First-principles data

BeCuGaSe3 (space group Cm) / DFT-PBEsol / computed direct band gap: 0.647 eV
BaSrMo2O8 (space group Pm), +0.8% biaxial strain in the (100) plane / DSH / computed direct band gap: 7.621 eV [experiment: BaSrMo2O8 (alloy, I41/a): band gap = 4.71 eV (nanostructure, UV-visible absorption)]
ZrS2 (space group R-3m, rhombohedral), ε_biax = +2% in the (0001) plane / HSE06+D3(BJ) / computed direct band gap: 2.255 eV
GaAl4N5 (space group I4/m, tetragonal), uniaxial strain ε = +1% along [001] / DD-r²SCANH / computed direct band gap: 5.854 eV